DFT results

RhNi5In3Sn3 [No. 25], point defect Ga(Sn) (next to 3 In, 4 Ni and 2 Rh), 1 in 6 by HSE => average DOS within approximately ±0.4 eV of the Fermi level 0.343 states/eV per atom
BaNiGa3 [No. 107] by r²SCAN => enthalpy of formation -0.39 eV per atom
Sc3CoAl3Sn2 [P-62m], (10-10) surface, 6.0 Å film by GGA-PBEsol => electron work function 3.99 eV
CaCdO2 [No. 123] by HSE => calculated Eg 0.00 eV [expt.: Cd0.5Ca0.5O (alloy, Fm-3m): optical gap 2.83 eV]
Mg2ScPd2 [P-3m1] by TM (remark: doubtful: it includes the strain energy of another functional's geometry) => enthalpy of formation -0.49 eV per atom
ordered Ta0.25Nb0.75P [No. 8] by r²SCAN => atomic volume 15.4 A^3/atom
La2ZnIn [No. 123], (110) slab, 10.6 Å film by HSE (remark: doubtful: the cells may differ in a second way, such as a distortion that only some of them made, so their differences needn't come from the stated change) => electron work function 3.00 eV
Na3BrI2 [No. 139] by r2SCAN+D3(BJ) => calculated lowest direct bandgap 4.428 eV
CrRu5Al4 [No. 123], (110) slab, 8.4 Å film by AM05 => average DOS within approximately ±0.2 eV of the Fermi level 0.951 states/eV per atom, DOS spin polarization near EF 20.43 %, maximum site-projected spin moment 2.117 μB
Pb3SnS4 [No. 31], point defect N(S) (site 2 of 3), 1 in 16 by HSE => calculated maximum gap around the Fermi energy 0.521 eV, calculated occupied-unoccupied gap 0.000 eV
AlB5N6 [No. 5], (100) slab, 7.9 Å film by r²SCAN => surface energy 2.27 J m-2
NbWS4 [No. 10] by GFN1-xTB (tight binding) (remark: doubtful: it includes the strain energy of another functional's geometry) => enthalpy of mixing ΔH_mix from the R-3m end members NbS2 and WS2 -45.66 meV atom⁻¹
TmHg [No. 221] by GGA-PBEsol => total magnetic moment per atom 0.63 Bohr magnetons per atom
ZrTiPd [P4/mmm] by r²SCAN => average DOS within approximately ±0.4 eV of the Fermi level 0.727 states/eV per atom
PbSn2S3 [No. 2], neutral point defect Sn(Pb), 36-atom cell, from the pure elements by r²SCAN => ΔEf 0.23 eV
Cd4MnS4Se [No. 82], (100) slab, 18.3 Å film by HISS => calculated Eg 1.99 eV
NbRu3Si2 [No. 123], point defect Ta(Nb), 1 in 4 by SOGGA (remark: doubtful: it includes the strain energy of another functional's geometry) => substitution energy -0.13 eV
Sr3SeTe2 [No. 71] by mBEEF (remark: doubtful: it includes the strain energy of another functional's geometry) => enthalpy of formation -2.05 eV per atom
In4Ga3As7 [No. 1], neutral point defect V(Ga) (site 3 of 3), 28-atom cell by HSE => calculated maximum gap around the Fermi energy 0.393 eV, calculated occupied-unoccupied gap 0.000 eV
Mo3MnAl2C2 [No. 156] by PET-OMat-S (machine-learned potential) => atomic volume 12.8 A^3/atom
Ta4Nb5 [No. 164] by r2SCAN+SOC => calculated Eg 0.00 eV
Ba2CoReO6 [No. 225] by r2SCAN0 (remark: not the ground state) => calculated maximum gap around the Fermi energy 0.822 eV, calculated occupied-unoccupied gap 0.822 eV, maximum site-projected spin moment 2.365 μB
SrTiPt2Al [No. 119], point defect Ge(Al), 1 in 5 by PET-MAD-S 1.6 (machine-learned potential) => substitution energy 0.37 eV
Y3CuAg2Al3 [No. 189] by PET-MAD-S 1.6 (machine-learned potential) => K0 76 GPa
Sc2PSb [C2/m] by rev-vdW-DF2 => calculated Eg 0.00 eV
CuAlTe2 [No. 156] by rev-vdW-DF2 => atomic volume 28.5 A^3/atom
Mg6NiO8 [No. 225] by HSE12 => calculated Eg 3.84 eV
V4AuAlC2 [No. 187], (11-20) slab, 4.3 Å film by r²SCAN => surface energy 2.57 J m-2
Ag4Hg2SeSI4 [No. 8] by r²SCAN (remark: doubtful: two programs disagree under PBEsol) => hole conductivity effective mass (directional harmonic mean) 1.835 m₀
Bi2O2Te [I4/mmm] by HISS+SOC => calculated occupied-unoccupied gap 0.160 eV
Mo2Se3Te, neutral Te vacancy in a sheet, 36-atom cell by r2SCAN+D3(BJ)-ATM (remark: doubtful) => CBM depth below vacuum 4.57 eV
PtPbBi6I12 [No. 148], point defect Br(I) (3-fold site), 1 in 24 by DFT-LDA (remark: doubtful: it includes the strain energy of another functional's geometry) => substitution energy -0.24 eV